formula & space group & case & theory & remark & result & measured \\
\hline
Cu & Fm-3m & (111) surface, 12.3 Å film & DFT (PBE) & - & electronic DOS in a window of about ±0.2 eV centered on the Fermi energy 0.320 states/eV per atom & - \\
MoTiN & I-4m2 & (100) surface, 8.5 Å thick film & r2SCAN meta-GGA & - & work function Φ 3.7 eV & - \\
Hf$_3$C$_2$N & Immm & (010) surface, 6.8 Å thick film & DFT (PBEsol) & - & electronic DOS in a window of about ±0.2 eV centered on the Fermi energy 0.242 states/eV per atom & - \\
InGaSeTe & Cm & sheet, 2 layers & HSE06@PBE & - & theoretical lowest direct bandgap 1.458 eV & - \\
MnMgS$_2$ & Cm & (010) surface, 3.6 Å thick film & HSE06 hybrid DFT & not the ground state & highest spin moment of any atom 4.447 μ_B & - \\
GaAlSb2 & Pm & neutral Ga vacancy (site 1 of 3), 24-atom cell, from the pure elements & PET-MAD-S 1.6+D3(BJ) (machine-learned potential) & - & E$_f$ 2.6 eV & - \\
ordered In$_{1.5}$Al$_{0.5}$O$_3$ & R3 & neutral Al on the In site (Al$_{\mathrm{In}}$) (site 2 of 3), 40-site supercell & DFT (PBEsol) & - & theoretical max. energy gap near E$_F$ 1.497 eV; theoretical ε(lowest unoccupied) − ε(highest occupied) 1.497 eV & - \\
alpha-quartz SiO$_2$ & P3$_1$21 & (0001) surface, 7.3 Å thick film & DFT (PBEsol) & - & theoretical lowest direct bandgap 3.671 eV & bulk SiO2 (P42/mnm): optical gap 8.75 eV (single crystal, 290 K, optical absorption threshold) \\
rhombohedral BiFeO3 & R3c & P substituting for O, 1 in 18 & HSE06 hybrid DFT & - & theoretical max. energy gap near E$_F$ 0.798 eV; theoretical ε(lowest unoccupied) − ε(highest occupied) 0.148 eV; total magnetization of the cell 1 μ_B; highest spin moment of any atom 3.928 μ_B & - \\
B2 AlNi & Pm-3m & Ga replacing Al (Ga$_{\mathrm{Al}}$), doped with 12.5% gallium & r2SCAN meta-GGA & - & a 2.865 Å; mean distance between the dopant and its 8 nearest neighbours 2.485 Å; per-atom volume change ΔV/V$_0$ 0.230 % & - \\
Sb3In2 & P-3m1 & - & DFT (PBE) & - & theoretical band-gap energy 0.0 eV & - \\
Pt$_2$SSe$_2$Te & Pm & - & DFT-LDA & - & electronic DOS in a window of about ±0.4 eV centered on the Fermi energy 0.297 states/eV per atom & - \\
cubic AlN & F-43m & (110) surface, 7.8 Å thick film & HSE06 hybrid DFT & - & theoretical band-gap energy 3.5 eV & bulk AlN (zincblende, F-43m): band gap 5.4 eV (0 K) \\
Nb2Mo3 & C2/m & (100) surface, 6.5 Å film & PET-MAD-S 1.6 (machine-learned potential) & - & specific surface energy 3.0 J m⁻² & - \\
zinc-blende AlP & - & - & rev-vdW-DF2 & - & theoretical max. energy gap near E$_F$ 1.705 eV; theoretical ε(lowest unoccupied) − ε(highest occupied) 1.705 eV & band gap 2.49 eV (zincblende, 0 K, indirect) \\
PbSrBr$_2$I$_2$ & C2/m & freestanding sheet, number of layers: 2 & HSE06@PBE & - & EA 3.6 eV & - \\